First-principles data

[HSE06] Ca2ZnO3 in #71: Debye temperature from elastic constants = 468.1 K
[r²SCAN] CoCu3 in #221: Debye temperature from elastic constants = 391.5 K
[r²SCAN] CsK2I3 in #164: Debye temperature from elastic constants = 118.6 K
[PBEsol] Ca2ZrO2Se2 in I4/mmm: Debye temperature from elastic constants = 430.1 K
[r²SCAN] Ni: Debye temperature from elastic constants = 510.9 K [lab value: Debye temperature 474 K (from elastic constants, room-temperature elastic data)]
[PET-OMat-S (machine-learned potential)] Al3In2P2Sb3 in Cm: Debye temperature from elastic constants = 281.7 K
[HSE06] YbI2 in Pnnm: Debye temperature from elastic constants = 124.8 K
[BEEF-vdW] In3GaP4 in #121: Debye temperature from elastic constants = 315.9 K
[PBEsol] Nb2Rh2TlSb in #122: Debye temperature from elastic constants = 305.5 K
[PBEsol] SrMnGa3 in #221: Debye temperature from elastic constants = 314.0 K
[PBEsol] Zr2MoGe6 in #21: Debye temperature from elastic constants = 464.6 K
[HSE06] InAsS4 in #82: Debye temperature from elastic constants = 196.0 K
[MACE-MPA-0 (machine-learned potential)] SrMnIrAs2 in #22: Debye temperature from elastic constants = 224.0 K
[r²SCAN] NaLiMnS2 in #8: Debye temperature from elastic constants = 374.5 K
[r²SCAN] CaIn2Pb in #123: Debye temperature from elastic constants = 173.8 K
[PBEsol] CaBeNH in #156: Debye temperature from elastic constants = 702.6 K
[r²SCAN] Ca3Cd2As4 in C2/m: Debye temperature from elastic constants = 272.3 K
[SOGGA] ZnSiO3 in #38: Debye temperature from elastic constants = 489.1 K
[r²SCAN] NaAuI6 in #2: Debye temperature from elastic constants = 81.56 K
[r²SCAN] NbAg2 in #71: Debye temperature from elastic constants = 231.6 K
[PBEsol] CaSn2Te3 in #164: Debye temperature from elastic constants = 223.1 K
[r²SCAN] NiSe in #63: Debye temperature from elastic constants = 238.7 K
[optB88-vdW] ZrPt3 in #139: Debye temperature from elastic constants = 299.3 K
[PET-MAD-S 1.6 (machine-learned potential)] Al5As4Sb in #44: Debye temperature from elastic constants = 356.3 K